We ran PBEsol on TeZn [R3m] and found that its E_f is -0.4 eV/atom. Experiment gives TeZn (F-43m) a formation enthalpy of -28.5 kcal/mol (298 K). When δ-NNb (at 2.5 GPa) is calculated with r2SCAN, the V/N is 11 A^3/atom. In the lab, NNb (Fm-3m) at ambient pressure shows a volume of 10.52 Å³/atom (diffraction). When chalcopyrite ZnGeAs2 [I-42d] (+4.5% biaxial strain in the (001) plane) is calculated with HSE03, the theoretical direct band gap is 0.344 eV. When unstrained ZnGeAs2 (I-42d) is measured, the band gap is 1.15 eV. We ran PET-OMat-S (machine-learned potential) on Al2CoTi [P4/mmm] and found that its min. optical phonon freq. at Γ (imag. as negative) is 122.4 1/cm.